First-principles data

MgZn5S3Se3 (P3m1) (+1.2% biaxial strain in the (0001) plane) was studied in r²SCAN, where its a-axis length equals 3.984 Å, its lattice parameter c equals 19.24 Å, its mass density equals 4.296 g/cm³, its mean nearest-neighbour distance equals 2.385 Å, its shortest Mg–X distance (X in the first shell) equals 2.433 Å and its maximum first-shell bond length around magnesium equals 2.587 Å.
Al6P2AsSb3 (P3m1) (+3% biaxial strain in the (11-20) plane) was studied in HSE, where its calculated minimum direct band gap equals 0.701 eV, its E_strain equals 19.87 meV per atom and its mean biaxial stress (tension positive) equals 4.027 GPa.
Within r²SCAN, L10 PdPt is found to have a DOS within ~0.2 eV of E_F of 1.730 states/eV per atom, an average Fermi velocity of 3.474 10⁵ m/s, a directionally averaged bare plasma frequency of 7.700 eV, an intraband plasma frequency ω_p (E ∥ ab) of 7.830 eV, a ħω_p,c of 7.433 eV and a ρ_0λ averaged over transport directions of 4.326 10⁻¹⁶ Ω m².
Within GGA-PBEsol, MoSi2-type Ti2Pd (I4/mmm) (-0.75% biaxial strain in the (110) plane) (remark: without LO-TO splitting) is found to have an ω_max(Γ) of 322 cm⁻¹.
SeTe₂ (P1, triclinic) (ε_biax = +1% in the (001) plane, all other strains zero) was studied in LDA (remark: without LO-TO splitting), where its ω_max(Γ) equals 160 cm⁻¹.
Se₂S (C2, monoclinic) was studied in rVV10 (remark: doubtful: it relaxed to a cell whose proportions differ from the given one's by over 8%), where its calculated minimum direct band gap equals 1.036 eV.
Pd₄TeSe₇ (P3m1, trigonal) was studied in PET-OMAD-S (machine-learned potential), where its aggregate shear-wave velocity V_S equals 1.676 km s⁻¹ and its θ_D from the mean sound velocity equals 208.1 K.
Within GGA-PBEsol, BaSrAuGe (R3m) is found to have a DOS within ~0.2 eV of E_F of 0.870 states/eV per atom, an average Fermi velocity of 2.458 10⁵ m/s, a G_Hill of 8.55 GPa, a VRH-averaged elastic modulus E of 22.46 GPa, a C11 of 56.96 GPa and a C12 of 15.29 GPa.
Within GGA-PBEsol, CaSr₂Te₃ (P-3m1, trigonal) is found to have a total (electronic + ionic) dielectric constant of 11.9.
Within GGA-PBEsol, LaNbS4 (C2/c) (remark: doubtful) is found to have a directional harmonic mean hole mass ⟨1/m_h*⟩⁻¹ of 0.395 mₑ.
Within rVV10, Zr₃STe₃Se₂ (P1, triclinic) is found to have a DOS within ~0.2 eV of E_F of 0.136 states/eV per atom, a G_Hill of 19.11 GPa, a VRH-averaged elastic modulus E of 47.28 GPa and a ν (Hill average) of 0.237.
LaSe₂ (P2₁/c, monoclinic) was studied in HSE, where its calculated band-gap energy equals 0.75 eV. Measurements on LaSe2 (P21/c) find a band gap of 1.06 eV (film, optical transmission).